DFT results

AlGa5P6 [Cm]
functional: PW91
calculated largest eigenvalue gap in the neighborhood of the Fermi level: 1.608 eV
calculated ε(lowest unoccupied) − ε(highest occupied): 1.608 eV

ordered KTa0.5Nb0.5O3 [Pm]
functional: hybrid DFT (HSE06)
remark: doubtful: the cell's symmetry or starting geometry may have kept it from a lower structure
calculated largest eigenvalue gap in the neighborhood of the Fermi level: 3.124 eV
calculated ε(lowest unoccupied) − ε(highest occupied): 3.124 eV
experimental value: KTa0.5Nb0.5O3 (alloy): band gap = 3.6 eV

As2K2S6Sn [P-3], point defect V(K)^0, 33-atom host supercell
functional: hybrid DFT (HSE06)
calculated largest eigenvalue gap in the neighborhood of the Fermi level: 1.589 eV
calculated ε(lowest unoccupied) − ε(highest occupied): 0.000 eV
total spin moment m_s of the cell: 1 Bohr magnetons
maximum spin magnetic moment on a single atom: 0.046 Bohr magnetons
experimental value: undoped As2K2S6Sn (P-3): band gap = 1.89 eV (powder, diffuse reflectance)

orthorhombic MgSiN2 [Pna21]
functional: r²SCANh
calculated largest eigenvalue gap in the neighborhood of the Fermi level: 5.348 eV
calculated ε(lowest unoccupied) − ε(highest occupied): 5.348 eV
experimental value: band gap = 5.6 eV (wurtzite-type superstructure, orthorhombic, powder, X-ray absorption and emission spectroscopy)

baddeleyite-type HfO2
functional: optB88-vdW
calculated largest eigenvalue gap in the neighborhood of the Fermi level: 3.930 eV
calculated ε(lowest unoccupied) − ε(highest occupied): 3.930 eV
experimental value: band gap = 5.9 eV

ordered Mg0.5Zn0.5S0.5Se0.5 [P3m1]
functional: PBE+D3(BJ)
calculated largest eigenvalue gap in the neighborhood of the Fermi level: 2.017 eV
calculated ε(lowest unoccupied) − ε(highest occupied): 2.017 eV

MoRb4S4 [P-43m], point defect V(Rb)^0, 36-atom host supercell
functional: DFT (PBEsol)
calculated largest eigenvalue gap in the neighborhood of the Fermi level: 1.711 eV
calculated ε(lowest unoccupied) − ε(highest occupied): 0.000 eV

NaS2Yb [R-3m]
functional: HSE03
remark: 4f levels left out
calculated largest eigenvalue gap in the neighborhood of the Fermi level: 3.068 eV
calculated ε(lowest unoccupied) − ε(highest occupied): 3.068 eV
experimental value: band gap = 2.7 eV (optical absorption)

inverse spinel Ga2MgO4 [Imma]
functional: optB86b-vdW
calculated largest eigenvalue gap in the neighborhood of the Fermi level: 2.725 eV
calculated ε(lowest unoccupied) − ε(highest occupied): 2.725 eV

Cd5Se3Te3Zn [Cm], point defect V(Se)^0 (site 2 of 3), 36-atom host supercell
functional: DFT (r2SCAN)
calculated largest eigenvalue gap in the neighborhood of the Fermi level: 1.209 eV
calculated ε(lowest unoccupied) − ε(highest occupied): 1.209 eV

ordered Sn0.5Ge0.5Se [Pmc21], point defect Ge(Sn)^0, 32-atom host supercell
functional: rev-vdW-DF2
calculated largest eigenvalue gap in the neighborhood of the Fermi level: 0.702 eV
calculated ε(lowest unoccupied) − ε(highest occupied): 0.702 eV

Cd3S2Te [Cm]
functional: r²SCANh
calculated largest eigenvalue gap in the neighborhood of the Fermi level: 2.039 eV
calculated ε(lowest unoccupied) − ε(highest occupied): 2.039 eV

SnSi5C6 [P3m1], B substituting for C (site 1 of 6), 1 in 18
functional: hybrid DFT (HSE06)
calculated largest eigenvalue gap in the neighborhood of the Fermi level: 1.583 eV
calculated ε(lowest unoccupied) − ε(highest occupied): 0.000 eV

ordered Ga0.25Al0.75Sb [R3m], point defect Zn(Al) (site 1 of 3), 8.33% Zn doping
functional: DFT (PBEsol)
calculated largest eigenvalue gap in the neighborhood of the Fermi level: 0.502 eV
calculated ε(lowest unoccupied) − ε(highest occupied): 0.000 eV

ordered In0.5Ga0.5P [P3m1], point defect Cd(Ga), site fraction 1/9
functional: DFT (PBEsol)
calculated largest eigenvalue gap in the neighborhood of the Fermi level: 0.691 eV
calculated ε(lowest unoccupied) − ε(highest occupied): 0.000 eV
experimental value: In0.5Ga0.5P (phase not stated): band gap = 1.83 eV (p-type)

tetragonal O3PbTi [P4mm], point defect V(O)^0 (next to 2 Ti), 30-atom host supercell
functional: PW91
calculated largest eigenvalue gap in the neighborhood of the Fermi level: 0.996 eV
calculated ε(lowest unoccupied) − ε(highest occupied): 0.208 eV

ordered In0.5Ga1.5O3 [Cm]
functional: MS2
calculated largest eigenvalue gap in the neighborhood of the Fermi level: 2.116 eV
calculated ε(lowest unoccupied) − ε(highest occupied): 2.116 eV
experimental value: In0.5Ga1.5O3 (alloy): band gap = 4.55 eV (PLD film)

rhombohedral GeTe, point defect V(Te)^0, +1% biaxial strain in the (0001) plane, 32-atom supercell
functional: DFT (PBE)
calculated largest eigenvalue gap in the neighborhood of the Fermi level: 0.344 eV
calculated ε(lowest unoccupied) − ε(highest occupied): 0.344 eV
experimental value: undoped GeTe (R3m): optical gap = 0.8 eV (crystalline, approximate absorption edge, probably Burstein-shifted above the true gap)

ordered Zr0.25Ti0.75O2 [Pm]
functional: DFT (r2SCAN)
calculated largest eigenvalue gap in the neighborhood of the Fermi level: 3.376 eV
calculated ε(lowest unoccupied) − ε(highest occupied): 3.376 eV

rutile TiO2 [P42/mnm]
functional: mBJ
calculated largest eigenvalue gap in the neighborhood of the Fermi level: 2.718 eV
calculated ε(lowest unoccupied) − ε(highest occupied): 2.718 eV
experimental value: band gap = 3.0 eV (rutile, bulk)

BAlN2 [P-4m2], under -1% of biaxial strain in the (001) plane (on the ordered crystal's own axes)
functional: DFT (PBE)
calculated largest eigenvalue gap in the neighborhood of the Fermi level: 3.136 eV
calculated ε(lowest unoccupied) − ε(highest occupied): 3.136 eV

ordered CdS0.25Se0.75 [Cm], point defect V(Cd)^0 (site 1 of 4), 32-atom host supercell
functional: DFT (PBEsol)
calculated largest eigenvalue gap in the neighborhood of the Fermi level: 0.771 eV
calculated ε(lowest unoccupied) − ε(highest occupied): 0.000 eV

2H-WSe2 [P63/mmc], S substituting for Se, 1 in 16
functional: HSE06@PBE
calculated largest eigenvalue gap in the neighborhood of the Fermi level: 1.310 eV
calculated ε(lowest unoccupied) − ε(highest occupied): 1.310 eV
experimental value: undoped WSe2 (2H, P63/mmc): band gap = 1.2 eV (bulk, indirect)

Pb3ZrTi2O9 [P4mm], Ga substituting for Pb (site 2 of 3), 1 in 6
functional: B3LYP
calculated largest eigenvalue gap in the neighborhood of the Fermi level: 0.460 eV
calculated ε(lowest unoccupied) − ε(highest occupied): 0.000 eV

Al3InN4 [P-43m], neutral In vacancy, 32-atom cell
functional: DFT-LDA
calculated largest eigenvalue gap in the neighborhood of the Fermi level: 1.946 eV
calculated ε(lowest unoccupied) − ε(highest occupied): 0.615 eV

AsCa2RbSe [I-4m2], point defect Cl(Se), site fraction 1/5
functional: DFT (r2SCAN)
calculated largest eigenvalue gap in the neighborhood of the Fermi level: 0.570 eV
calculated ε(lowest unoccupied) − ε(highest occupied): 0.000 eV

O6PbSrTi2 [P4mm]
functional: hybrid DFT (HSE06)
calculated largest eigenvalue gap in the neighborhood of the Fermi level: 2.681 eV
calculated ε(lowest unoccupied) − ε(highest occupied): 2.681 eV
experimental value: Pb0.5Sr0.5TiO3 (alloy): optical gap = 3.55 eV (film)

ordered W0.5Mo0.5Se2 [P-6m2], point defect O(i)^0, 24-atom host supercell
functional: HSE06@PBE
calculated largest eigenvalue gap in the neighborhood of the Fermi level: 1.126 eV
calculated ε(lowest unoccupied) − ε(highest occupied): 1.126 eV
experimental value: W0.5Mo0.5Se2 (monolayer, P63/mmc): optical gap = 1.65 eV (monolayer, 12 K, photoluminescence)

CaMgF4 [P4/mmm], Ag substituting for Ca, 1 in 4
functional: HSE03
remark: doubtful: the cells may be in different spin or electronic states, so their differences needn't come from the stated change
calculated largest eigenvalue gap in the neighborhood of the Fermi level: 5.078 eV
calculated ε(lowest unoccupied) − ε(highest occupied): 1.809 eV
maximum spin magnetic moment on a single atom: 0.708 Bohr magnetons

Ga3As2Sb [Cm], neutral Sb-on-As antisite, 30-atom cell
functional: PBEsol0
calculated largest eigenvalue gap in the neighborhood of the Fermi level: 1.417 eV
calculated ε(lowest unoccupied) − ε(highest occupied): 1.417 eV

chalcopyrite AgAlTe2
functional: r²SCANh
calculated largest eigenvalue gap in the neighborhood of the Fermi level: 2.181 eV
calculated ε(lowest unoccupied) − ε(highest occupied): 2.181 eV
experimental value: band gap = 2.27 eV (chalcopyrite, direct)

MgZn4S4Se [R3m]
functional: DFT (PBEsol)
calculated largest eigenvalue gap in the neighborhood of the Fermi level: 1.591 eV
calculated ε(lowest unoccupied) − ε(highest occupied): 1.591 eV